Calculated properties

compound, space group, case, theory, calculated energy band gap [eV], observed
orthorhombic ordered GeS0.25Se0.75, Cmc21, "atomically thin sheet, 2 layers", DFT-HSE06, 1.63, "GeS0.25Se0.75 (alloy, Pnma): band gap 1.27 eV (nanostructure, diffuse reflectance)"
hexagonal AlV4MgC2, P-6m2, -, DFT-PBEsol, 0.00, -
tetragonal Al2ZnTi3 (110), P4/mmm, 7.9 Å film, DFT-HSE06, 0.00, -
tetragonal CuTiGeSi (100), P4/nmm, 5.4 Å film, r2SCAN+rVV10, 0.00, -
SrMnRhGe2, I-4m2, "(100) surface, 6.2 Å film", DFT-HSE06, 0.00, -
monoclinic HgAg2GeS3Se, Cm, -, HISS+SOC, 1.48, -
tetragonal Nb5S2 (110), I4/mmm, 7.1 Å film, DFT-HSE06, 0.00, -
orthorhombic AgCu3Pd10Mo2, Amm2, -, DFT-HSE06, 0.00, -